Simulation summary

Experiment gives unstrained SrS (Fm-3m) a band gap of 4.1 eV. With WC, we obtain for rocksalt strontium sulphide (Fm3̄m) (uniaxial [111] strain of +1.6%) a theoretical band-gap energy of 2.36 eV.
With r2SCAN meta-GGA, we obtain for Mg4Te3Se (Pmm2) an average high-frequency dielectric constant of 4.830 and a directionally averaged long-wavelength refractive index of 2.198.
With MACE-MPA-0 (machine-learned potential), we obtain for SrNiAlGe₂ (I4mm) an elastic stiffness coefficient c44 of 40.79 GPa, a Hill-averaged Poisson ratio of 0.278, a longitudinal wave velocity of the polycrystalline aggregate of 4.697 km/s, a S-wave velocity of the polycrystalline material of 2.603 km/s and a θD^el of 320.3 K.
In the lab, unstrained PtS (P42/mmc) shows a volume of 18.36 Å³/atom (diffraction). Calculations on PtS (P42/mmc) (+1% uniaxial strain along [100]) with r2SCAN meta-GGA yield an average volume per atom of 18.8 A^3/atom.
Calculations on PoAlGaS₄ (I4̄) with DFT (PBEsol) yield a harmonic mean of the directional hole effective masses of 0.749 m_e, a GH of 21.19 GPa, a Hill-averaged Young's modulus of 47.81 GPa, a frequency of the highest optical mode at Γ in the computed cell of 463.1 1/cm, a mixing enthalpy with respect to I4/m PoAl₂S₄ and I4/m PoGa₂S₄ of 1.564 meV/atom and a Hill-averaged Poisson ratio of 0.128.
With PET-MAD-S 1.6 (machine-learned potential), we obtain for KNaAg₂Se₂ (P3̄m1) an elastic stiffness coefficient c44 of 12.25 GPa, a Hill-averaged Poisson ratio of 0.294, a longitudinal wave velocity of the polycrystalline aggregate of 3.320 km/s, a S-wave velocity of the polycrystalline material of 1.793 km/s and a θD^el of 204.0 K.
Calculations on AgBiF₄ (I4₁/amd) ((001) biaxial strain, ε = +0.8%) with CAM-B3LYP yield a lowest zone-centre optic mode frequency (negative when imaginary) of -38.00 1/cm.
Calculations on WPtAu (I4mm) (on the lattice of WPtNi) with HSE06 hybrid DFT yield a theoretical band-gap energy of 0.00 eV.
With HSE06 hybrid DFT, we obtain for SrCu2Sn2 (C2/m) a DOS near EF (about ±0.2 eV) of 0.312 states/eV per atom.
Calculations on Nb₂CoIr (P4/mmm) with BEEF-vdW yield an average volume per atom of 15.2 A^3/atom.
With DFT (PBEsol), we obtain for HgBeZn₂S₄ (R3m) (remark: doubtful: two programs disagree under PBEsol) a κl,avg (300 K) of 2.391 W/mK, a κ_lat ⊥ c at 300 K of 3.272 W/mK, a κph ∥ c at 300 K of 0.630 W/mK and a κl,avg (300 K, no isotope scattering) of 2.478 W/mK.
With DFT (PBEsol), we obtain for HfZrGe₂As₂ (P4mm) a bulk modulus K of 123 GPa.
Calculations on Rb₂AgRhH₆ (P3̄m1) ((0001)-plane biaxial strain: -4.5%, cell clamped out of plane) with DFT (PBEsol) yield a static relative permittivity of 8.1.
With BLYP, we obtain for KLa₂TaS₄O₂ (P1̄) a theoretical minimum direct band gap of 1.602 eV.
Calculations on Sn₃GeS₂Se₆ (P3m1) ((0001) biaxial strain, ε = +0.8%) with r2SCAN+D3(BJ) yield a lowest zone-centre optic mode frequency (negative when imaginary) of 15.99 1/cm.
Calculations on Rh₂CdGa₃ (Fmmm) with HSE06 hybrid DFT (remark: without LO-TO splitting) yield a highest-frequency Γ mode without LO–TO splitting of 290 1/cm.
With r2SCAN meta-GGA, we obtain for Sc₂CS (I4̄2d) a static relative permittivity of 30.2.
Calculations on VNi₅ (C2/m) (uniaxial [001] strain of +1.5%) with r2SCAN meta-GGA yield a lowest zone-centre optic mode frequency (negative when imaginary) of 180.7 1/cm.
With HSE12, we obtain for CuAgZnIn (F-43m) an average volume per atom of 16.5 A^3/atom.
Calculations on LaAuGa6 (P4/mmm) with DFT (PBEsol) yield a DOS near EF (about ±0.2 eV) of 0.271 states/eV per atom, a GH of 39.76 GPa, a Hill-averaged Young's modulus of 103.1 GPa, an elastic stiffness coefficient c11 of 123.1 GPa, an elastic stiffness coefficient c12 of 61.31 GPa and an elastic stiffness coefficient c13 of 62.18 GPa.
When unstrained GeTe (R3m) is measured, the optical gap is 0.5 eV. Calculations on α-GeTe (R3m) (-2.4% biaxial strain in the (10-10) plane) with DFT-LDA (remark: doubtful: the gap is so narrow that the bands may be crossed or inverted) yield a theoretical band-gap energy of 0.04 eV.
Calculations on YTlSSe (P6̄m2) with r2SCAN meta-GGA yield a harmonic mean of the directional hole effective masses of 0.335 m_e.
With HSE06 hybrid DFT, we obtain for Ti₃Mo₃Ge₂Si (P6̄2m) an average volume per atom of 15.2 A^3/atom.
With DFT (PBEsol), we obtain for ordered Nb₀.₅Ta₀.₅Mo₂ (Cmmm) a longitudinal wave velocity of the polycrystalline aggregate of 5.940 km/s, a S-wave velocity of the polycrystalline material of 3.120 km/s and a θD^el of 412.2 K.
Calculations on Ti3VSi4 (Pmmm) with r2SCAN meta-GGA yield a ΔEf of -0.47 eV atom⁻¹.
Calculations on HfTa₂Zr₃N₆ (P6̄m2) with DFT (PBEsol) yield an elastic stiffness coefficient c33 of 556.4 GPa, an elastic stiffness coefficient c44 of 132.5 GPa, a Hill-averaged Poisson ratio of 0.266, a longitudinal wave velocity of the polycrystalline aggregate of 6.812 km/s, a S-wave velocity of the polycrystalline material of 3.846 km/s and a θD^el of 569.0 K.
With r2SCAN meta-GGA, we obtain for HgZn₃S₃Te (R3m) (uniaxial [11̄00] strain of +1.6%) a theoretical band-gap energy of 0.00 eV.
Calculations on ordered Sn₁.₅Si₁.₅Pb (P3m1) ((101̄0) biaxial strain, ε = -0.5%) with DFT (PBEsol) yield a strain energy per atom of 0.498 meV/atom and an average in-plane stress (σxx + σyy)/2 (tensile > 0) of -0.530 GPa.
Calculations on MgB₂C₂ (I4/mcm) with DFT (PBEsol) yield a lowest zone-centre optic mode frequency (negative when imaginary) of 77.19 1/cm.
With DFT-LDA, we obtain for Cd₄SnTe₅ (Imm2) (remark: doubtful: it includes the strain energy of another functional's geometry) a ΔEf of -0.23 eV atom⁻¹.
With r2SCAN meta-GGA, we obtain for ScZrN₂ (R3̄m) a ρ(300 K) of 13.4 uOhm cm.
With DFT (PBEsol), we obtain for Cs₂HfBr₄I₂ (I4/mmm) a ΔEf of -1.71 eV atom⁻¹.